Simulation summary

TaWGe [P-62m], (10-10) surface, 12.2 Å film by HSE06 hybrid DFT → work function 4.62 eV
Br<sub>3</sub>CsSr(11-20) slab [R3c], 8.4-Å-thick slab by HSEsol → calculated E<sub>g</sub>^dir 5.347 eV
Zr2VFe3 [R-3m], W substituting for Zr, 1 in 8 by DFT (PBEsol) → N(E) within ~0.4 eV of E<sub>F</sub> 1.100 states/eV per atom, spin polarisation in the vicinity of the Fermi level -16.20 %, net spin magnetic moment per cell 7.024 Bohr magnetons, max. atomic spin moment m<sub>s</sub> 0.947 Bohr magnetons
ordered MoSe<sub>0.5</sub>S<sub>1.5</sub> [Pm], nanosheet, 3-layer-thick film by HSE06+D3 → calculated E<sub>g</sub>^dir 1.536 eV
ordered Hf<sub>0.75</sub>Ti<sub>0.25</sub>S<sub>1.25</sub>Se<sub>0.75</sub>, point defect V<sub>Se</sub><sup>0</sup> (site 3 of 3) in a sheet, 36-atom simulation cell, with respect to the elemental phases by DFT (PBEsol) → ΔE<sub>f</sub> 2.58 eV
Ga<sub>2</sub>TiZr<sub>2</sub>(101) slab [P4/mbm], 11.6-Å-thick slab by r2SCAN meta-GGA → magnetic moment 0.41 μB/atom
Al<sub>2</sub>CaRh<sub>2</sub> [P4/nmm] by r2SCAN meta-GGA → formation energy per atom -0.85 eV per atom
B<sub>3</sub>FeMn(001) slab [Cmcm], 10.3-Å-thick slab by HSE06 hybrid DFT → calculated E<sub>gap</sub> 0.00 eV
orthorhombic Cu<sub>2</sub>GeSe<sub>3</sub>(010) slab, 11.7-Å-thick slab by DFT-LDA → work function 4.82 eV
N<sub>5</sub>Ti<sub>2</sub>W<sub>3</sub> [P-6m2], point defect C<sub>N</sub> (site 2 of 3), substitution level 1/20 by r2SCAN meta-GGA → N(E) within ~0.4 eV of E<sub>F</sub> 0.245 states/eV per atom
Fe<sub>3</sub>MnNi(11-20) slab [R3m], 6.1-Å-thick slab by HSE12s → max. atomic spin moment m<sub>s</sub> 4.215 Bohr magnetons
HfAuAg, (110) film, about 8 Å thick, with Hg for the outermost Ag by r2SCAN meta-GGA → work function 4.44 eV
Sn3Ge4SeTe6 [R3m], As substituting for Se, 1 in 4 by DFT (PBEsol) → ΔE<sub>sub</sub> 0.75 eV
CuGaNiRh(110) slab [F-43m], 4.1-Å-thick slab by r2SCAN meta-GGA → avg. NN distance r<sub>NN</sub> 2.472 angstrom, film thickness measured between the outermost atomic centers 2.323 angstrom, minimum nearest-neighbour distance 2.458 angstrom
AsCaFRh [P4/nmm] by PET-MAD-S 1.6 (machine-learned potential) → polycrystalline shear modulus in the Voigt-Reuss-Hill approximation 41.74 GPa, aggregate Young's modulus Y (VRH) 106.4 GPa, single-crystal elastic constant C11 143.4 GPa, single-crystal elastic constant C12 57.23 GPa, single-crystal elastic constant C13 51.41 GPa, single-crystal elastic constant C33 108.7 GPa
O<sub>8</sub>Sr<sub>6</sub>Ti [Fm-3m], point defect Ba<sub>Sr</sub>, substitution level 1/12 by DFT (PBEsol) → calculated largest spacing between adjacent energy levels near the Fermi level 2.918 eV, calculated HOMO-LUMO energy gap ΔE<sub>HL</sub> 2.918 eV
MnFeNi14 [P4/mmm], neutral Ni vacancy (site 3 of 5), 32-atom cell by r2SCAN+rVV10 → N(E) within ~0.4 eV of E<sub>F</sub> 0.930 states/eV per atom, spin polarisation in the vicinity of the Fermi level -68.03 %, net spin magnetic moment per cell 32.71 Bohr magnetons, max. atomic spin moment m<sub>s</sub> 3.587 Bohr magnetons
Hf<sub>2</sub>InN [P6<sub>3</sub>/mmc], point defect In<sub>i</sub><sup>0</sup>, 32-atom simulation cell, with respect to the elemental phases by HSE06 hybrid DFT (remark: doubtful: it includes the strain energy of another functional's geometry) → ΔE<sub>f</sub> 5.43 eV
Sr2CrNbO6 [Fm-3m] by PBEsol+U (remark: not the ground state) → max. atomic spin moment m<sub>s</sub> 2.431 Bohr magnetons
MoS<sub>3</sub>SeTa [P3m1], point defect Sb<sub>Se</sub> (next to 3 Ta), substitution level 1/6 by HSE06+D3(BJ) → N(E) within ~0.4 eV of E<sub>F</sub> 0.275 states/eV per atom
BiMg<sub>8</sub>(100) slab [I4/mmm], 9.7-Å-thick slab by MS-PBEl (remark: doubtful: it includes the strain energy of another functional's geometry) → surface energy per unit area 0.70 J/m²
Ca5InGa2 [Fmmm], neutral Ca-on-Ga antisite, 32-atom cell, from the pure elements by HSE06 hybrid DFT (remark: doubtful: it includes the strain energy of another functional's geometry) → ΔE<sub>f</sub> 2.05 eV
Sr<sub>4</sub>Zn(101) slab [I4/m], 7.5-Å-thick slab by BEEF-vdW (remark: doubtful: it includes the strain energy of another functional's geometry) → surface energy per unit area 0.50 J/m²
In6AsSb5 [P4mm], Sn substituting for In (next to 2 In and 8 Sb), 1 in 12 by r2SCAN meta-GGA (remark: doubtful: the result may have an error that comes from the set-up or the analysis) → average distance from the dopant site to its 10 nearest neighbors 3.384 angstrom
ordered Ga<sub>0.5</sub>Al<sub>0.5</sub>Cl<sub>2</sub>(001) slab [P2<sub>1</sub>/c], 14.1-Å-thick slab by vdW-DF3-opt2 → electron affinity 2.96 eV
Ag<sub>4</sub>LaMg<sub>5</sub>(101) slab [P4/mmm], 9.7-Å-thick slab by HSE06 hybrid DFT → work function 3.52 eV
Ge<sub>5</sub>Sn(110) slab [Cmc2<sub>1</sub>], H-capped slab of thickness 12.3 Å by r2SCAN meta-GGA → calculated E<sub>g</sub>^dir 1.177 eV
MoCo2Ni [I4/mmm], neutral Ni vacancy, 32-atom cell by MS1 → N(E) within ~0.4 eV of E<sub>F</sub> 1.003 states/eV per atom
BaPd8P2 [C2/m], (001) surface, 7.5 Å film by DFT (PBEsol) → surface energy per unit area 1.40 J/m²
Te<sub>2</sub>Ti [P6<sub>3</sub>mc], nanosheet, 4-layer-thick film by HSE12s+SOC (remark: doubtful: the result may have an error that comes from the set-up or the analysis) → work function 4.76 eV; vs experiment: Te2Ti (1T-CdI2 type, P-3m1): work function = 5.5 eV ((001) face, very-low-energy electron diffraction)
MoFeRh14 [P4/mmm], Pd substituting for Rh (site 2 of 5), 1 in 28 by r2SCAN+rVV10 → N(E) within ~0.4 eV of E<sub>F</sub> 1.066 states/eV per atom, spin polarisation in the vicinity of the Fermi level 1.23 %, net spin magnetic moment per cell 7.238 Bohr magnetons, max. atomic spin moment m<sub>s</sub> 3.412 Bohr magnetons
Ba5Sb4 [P21/c] by HSE06 hybrid DFT → calculated largest spacing between adjacent energy levels near the Fermi level 0.807 eV, calculated HOMO-LUMO energy gap ΔE<sub>HL</sub> 0.807 eV